We ran r²SCAN on cubic ZrN (-3% equibiaxial strain in (001)) and found that its density of states within about 0.2 eV of the Fermi energy is 0.308 states/eV per atom, its average band velocity magnitude at EF is 10.63 10⁵ m/s, its Drude plasma energy ħω_p averaged over directions is 9.248 eV, its ab-plane unscreened plasma frequency is 9.417 eV, its free-carrier plasma energy in the c direction is 8.900 eV and its ⟨ρλ⟩ (orientational average) is 6.457 10⁻¹⁶ Ω m². In the lab, ZrN (Fm-3m) shows a plasma energy of 7.35 eV (film, 295 K, Drude-Lorentz fit to published optical spectra).
When NbV [Pm-3m] is calculated with r²SCAN, the density of states within about 0.2 eV of the Fermi energy is 1.757 states/eV per atom and the average band velocity magnitude at EF is 4.241 10⁵ m/s.
We ran LDA on LaIn3 [Pm-3m] and found that its density of states within about 0.2 eV of the Fermi energy is 0.532 states/eV per atom.
We ran PBEsol on fluorite-type Al2Pt [Fm-3m] (P = 3 GPa) and found that its density of states within about 0.2 eV of the Fermi energy is 0.387 states/eV per atom, its average band velocity magnitude at EF is 9.981 10⁵ m/s, its Drude plasma energy ħω_p averaged over directions is 8.050 eV and its ⟨ρλ⟩ (orientational average) is 8.098 10⁻¹⁶ Ω m².
When RhRu [P-3m1] is calculated with PBE, the density of states within about 0.2 eV of the Fermi energy is 1.000 states/eV per atom, the average band velocity magnitude at EF is 4.626 10⁵ m/s, the Drude plasma energy ħω_p averaged over directions is 7.535 eV, the ab-plane unscreened plasma frequency is 7.994 eV, the free-carrier plasma energy in the c direction is 6.520 eV and the ⟨ρλ⟩ (orientational average) is 4.924 10⁻¹⁶ Ω m².
When rock-salt InP [Fm-3m] is calculated with r²SCAN, the density of states within about 0.2 eV of the Fermi energy is 0.495 states/eV per atom, the average band velocity magnitude at EF is 7.052 10⁵ m/s, the Drude plasma energy ħω_p averaged over directions is 6.217 eV and the ⟨ρλ⟩ (orientational average) is 10.56 10⁻¹⁶ Ω m².
We ran r²SCAN on TaSb2 [I4/mcm] and found that its density of states within about 0.2 eV of the Fermi energy is 0.557 states/eV per atom.
We ran PBE on YB6 [Pm-3m] (P = 7.5 GPa) and found that its density of states within about 0.2 eV of the Fermi energy is 0.117 states/eV per atom.
We ran LDA (VWN)+SOC on L21 InAu2Zr and found that its density of states within about 0.2 eV of the Fermi energy is 0.349 states/eV per atom.
We ran r²SCAN on NiAs-type PdTe and found that its density of states within about 0.2 eV of the Fermi energy is 0.535 states/eV per atom, its Drude plasma energy ħω_p averaged over directions is 5.645 eV, its ab-plane unscreened plasma frequency is 5.088 eV, its free-carrier plasma energy in the c direction is 6.619 eV, its ⟨ρλ⟩ (orientational average) is 10.45 10⁻¹⁶ Ω m² and its ρλ figure of merit for basal-plane transport is 13.35 10⁻¹⁶ Ω m².
We ran r²SCAN on δ′-LiAl3 [Pm-3m] and found that its density of states within about 0.2 eV of the Fermi energy is 0.294 states/eV per atom and its average band velocity magnitude at EF is 12.59 10⁵ m/s.
We ran PBEsol+D3(BJ) on LaTe [P6_3/mmc] (remark: doubtful) and found that its density of states within about 0.2 eV of the Fermi energy is 0.769 states/eV per atom.
We ran vdW-DF-cx on ordered Zr0.75Ti0.25N [Pm-3m] and found that its density of states within about 0.2 eV of the Fermi energy is 0.388 states/eV per atom.
When Co2RuTa [P4/mmm] is calculated with r²SCAN, the density of states within about 0.2 eV of the Fermi energy is 0.893 states/eV per atom, the average band velocity magnitude at EF is 3.462 10⁵ m/s, the Drude plasma energy ħω_p averaged over directions is 5.032 eV, the ab-plane unscreened plasma frequency is 4.736 eV, the free-carrier plasma energy in the c direction is 5.578 eV and the ⟨ρλ⟩ (orientational average) is 7.255 10⁻¹⁶ Ω m².
When B2 W0.5Mo0.5 is calculated with PBEsol, the density of states within about 0.2 eV of the Fermi energy is 0.535 states/eV per atom, the Drude plasma energy ħω_p averaged over directions is 7.700 eV and the ⟨ρλ⟩ (orientational average) is 6.928 10⁻¹⁶ Ω m².
We ran LAK on SnAg2Y [Fm-3m] and found that its density of states within about 0.2 eV of the Fermi energy is 0.324 states/eV per atom, its average band velocity magnitude at EF is 8.168 10⁵ m/s, its Voigt–Reuss–Hill shear modulus is 12.22 GPa, its VRH Young's modulus is 34.59 GPa, its elastic stiffness c11 is 70.79 GPa and its elastic stiffness c12 is 66.58 GPa.
We ran LDA on Ti [Fm-3m] and found that its density of states within about 0.2 eV of the Fermi energy is 1.583 states/eV per atom, its average band velocity magnitude at EF is 3.779 10⁵ m/s, its Drude plasma energy ħω_p averaged over directions is 6.380 eV and its ⟨ρλ⟩ (orientational average) is 4.943 10⁻¹⁶ Ω m². Experimentally, Ti (P63/mmc) has a plasma energy of 2.52 eV (Drude fit by eye to infrared optical constants).
We ran LDA on Ag and found that its density of states within about 0.2 eV of the Fermi energy is 0.263 states/eV per atom and its average band velocity magnitude at EF is 14.19 10⁵ m/s.
We ran r²SCAN on MoGeC2 [R3m] (same cell size and shape as MoSiC2) and found that its density of states within about 0.2 eV of the Fermi energy is 0.319 states/eV per atom, its average band velocity magnitude at EF is 3.633 10⁵ m/s, its Drude plasma energy ħω_p averaged over directions is 3.276 eV, its ab-plane unscreened plasma frequency is 3.749 eV, its free-carrier plasma energy in the c direction is 2.020 eV and its ⟨ρλ⟩ (orientational average) is 19.87 10⁻¹⁶ Ω m².
We ran LAK on Ru2LuSi2 [I4/mmm] (same cell size and shape as LaRu2Si2) and found that its density of states within about 0.2 eV of the Fermi energy is 0.495 states/eV per atom.
We ran LDA+SOC on L12 Ni3Ge (remark: doubtful: the average over energy may be far from the value at the Fermi level itself, and can even change the other way) and found that its density of states within about 0.2 eV of the Fermi energy is 0.593 states/eV per atom.
When rutile-type RuO2 ([001] axis strained uniaxially by +1%) is calculated with PBEsol, the density of states within about 0.2 eV of the Fermi energy is 0.553 states/eV per atom, the Drude plasma energy ħω_p averaged over directions is 3.576 eV, the ab-plane unscreened plasma frequency is 3.571 eV, the free-carrier plasma energy in the c direction is 3.587 eV, the ⟨ρλ⟩ (orientational average) is 12.01 10⁻¹⁶ Ω m² and the ρλ figure of merit for basal-plane transport is 12.35 10⁻¹⁶ Ω m². As measured, unstrained RuO2 (P42/mnm) has a plasma energy of 5.22 eV (Drude term of Drude-Lorentz fit, bulk) and a plasma energy of 3.16 eV (in the basal plane, reflectivity).
When AgIrW2 [Pmm2] is calculated with RPBE, the density of states within about 0.2 eV of the Fermi energy is 0.652 states/eV per atom and the average band velocity magnitude at EF is 3.941 10⁵ m/s.
We ran r²SCAN on rock-salt SnAs ([001] axis strained uniaxially by -1%) and found that its density of states within about 0.2 eV of the Fermi energy is 0.302 states/eV per atom, its average band velocity magnitude at EF is 15.28 10⁵ m/s, its Drude plasma energy ħω_p averaged over directions is 8.827 eV, its ab-plane unscreened plasma frequency is 8.739 eV, its free-carrier plasma energy in the c direction is 9.001 eV and its ⟨ρλ⟩ (orientational average) is 9.628 10⁻¹⁶ Ω m².